Calculated properties

Within SevenNet-0 (machine-learned potential), CGe2Si3 (space group P3m1) (under 2 GPa pressure) is found to have a mean atomic volume of 16.8 Å3/atom.

Within LDA, ordered Ba0.5Sr0.5ZrO3 (space group Fm-3m) (-0.8% isotropic strain within the (001) plane) is found to have a mean atomic volume of 13.9 Å3/atom.

ordered Hf0.5Zr1.5Au3In3 (space group I-42m) (-2.4% isotropic strain within the (001) plane) was studied in PBE, where its mean atomic volume equals 20.1 Å3/atom.

Cd3ZnS4 (space group P3m1) (-2.4% biaxial strain in the (0001) plane) was studied in PET-OMAD-S (machine-learned potential), where its mean atomic volume equals 22.7 Å3/atom.

Ga4N (space group P-43m) was studied in rev-vdW-DF2, where its mean atomic volume equals 16.8 Å3/atom.

Ba2ZrTiO6 (space group P4/mmm) (-1% uniaxial strain along [001]) was studied in MACE-MPA-0 (machine-learned potential), where its mean atomic volume equals 14.2 Å3/atom.

Within MACE-MPA-0 (machine-learned potential), Ba2FeO6Sn (space group P4/mmm) is found to have a mean atomic volume of 13.9 Å3/atom.

Within PET-OMAD-S (machine-learned potential), Ca2NbO6Sc (space group P4/mmm) is found to have a mean atomic volume of 12.7 Å3/atom.

Within PBE+U, DyCo3O6 (space group Cmmm) is found to have a mean atomic volume of 11.2 Å3/atom.

Within r2SCAN, Co2IrPd2Si5 (space group P4mm) (under 3 GPa pressure) is found to have a mean atomic volume of 12.2 Å3/atom.

CO6Si2 (space group C2) was studied in SevenNet-l3i5 (machine-learned potential), where its mean atomic volume equals 10.8 Å3/atom.

Within r2SCAN, rock-salt CdTe (space group Fm-3m) is found to have a mean atomic volume of 28.0 Å3/atom. Measurements on CdTe (F-43m) find a volume of 34.01 Å³/atom (diffraction).

Within LDA, SnPbSTe (space group R3m) is found to have a mean atomic volume of 28.0 Å3/atom.

Within PET-OMat-S (machine-learned potential), ordered Mg0.25Zn0.75O (space group P3m1) is found to have a mean atomic volume of 12.4 Å3/atom.

Within PET-MAD-S 1.6+D3(BJ) (machine-learned potential), In5Ga3Se6S2 (space group P3m1) is found to have a mean atomic volume of 26.7 Å3/atom.

Within PET-MAD-S 1.6+D3(BJ) (machine-learned potential), ordered W0.5Mo0.5S0.5Se1.5 (space group Pmn2_1) (+1% isotropic strain within the (010) plane) is found to have a mean atomic volume of 20.4 Å3/atom.

hexagonal diamond silicon (space group P6_3/mmc) was studied in LDA, where its mean atomic volume equals 19.8 Å3/atom. As measured, Si (Fd-3m) has a volume of 20.02 Å³/atom (diffraction).

Co7Rh (space group C2/m) (uniaxially strained by -1% along [001]) was studied in PBEsol, where its mean atomic volume equals 10.9 Å3/atom.

Hg4SnSeTe4 (space group R3m) was studied in LDA, where its mean atomic volume equals 26.4 Å3/atom.

La4N2O3 (space group P-6m2) (under 1.5 GPa pressure) was studied in PET-OMat-S (machine-learned potential), where its mean atomic volume equals 18.1 Å3/atom.

Within PBEsol, Cu2PbSnTe4 (space group I-4) is found to have a mean atomic volume of 31.9 Å3/atom.

CIn (space group Fm-3m) was studied in PBEsol, where its mean atomic volume equals 13.5 Å3/atom.

Within PET-OMat-S (machine-learned potential), FeCo2NiB4 (space group Pm) (+1% biaxial strain in the (010) plane) is found to have a mean atomic volume of 7.9 Å3/atom.

Within PBE, N3Ti2Zr (space group Immm) (uniaxially strained by -2% along [010]) is found to have a mean atomic volume of 10.4 Å3/atom.

Within MACE-MPA-0 (machine-learned potential), ordered Na0.5Li0.5CuO2 (space group P-1) is found to have a mean atomic volume of 11.1 Å3/atom.

ordered Hf0.5Zr0.5NbO4 (space group P2/m) (uniaxially strained by +3% along [010]) was studied in PBE, where its mean atomic volume equals 10.8 Å3/atom.

Within PBEsol, ZnSO4 (space group Pnma) (-0.8% uniaxial strain along [010]) (remark: doubtful: the cell may not be fully relaxed) is found to have a mean atomic volume of 11.4 Å3/atom. In experiments on unstrained ZnSO4 (Pnma), the volume is 11.48 Å³/atom (diffraction).

Within LDA, ordered In0.6Ga0.4P0.8As0.2 (space group R3m) is found to have a mean atomic volume of 23.5 Å3/atom.

GeIrPtSi (space group Pm) (-3% isotropic strain within the (001) plane) was studied in PET-OMAD-S (machine-learned potential), where its mean atomic volume equals 14.7 Å3/atom.

ordered SnS0.5Se0.5 (space group Pmm2) (uniaxially strained by -1% along [010]) was studied in PBE, where its mean atomic volume equals 27.2 Å3/atom.

Within PET-OMat-S (machine-learned potential), delafossite YCuO2 (space group R-3m) is found to have a mean atomic volume of 15.6 Å3/atom.

Li2PdPtZn4 (space group R-3m) (uniaxially strained by -1% along [11-20]) was studied in MACE-MPA-0 (machine-learned potential), where its mean atomic volume equals 14.2 Å3/atom.